Crystal, Symmetry, System, Functional, Result, measured
Ge₅Si₄C, Imm2, +3% equibiaxial strain in (001), r2SCAN, maximum distance from Ge to its first-shell neighbors 2.426 Å; out-of-plane strain normal to (001) -2.195 %, -
VPd₃, P6₃/mmc, -, MEAM (force field), GH 64.05 GPa; modulus of elasticity (Hill average) 175.2 GPa; C11 320.0 GPa; C12 188.1 GPa; C13 156.6 GPa; C33 340.9 GPa, VPd3 (I4/mmm): shear modulus 75.5 GPa (ultrasonic sound velocities at 10 MHz)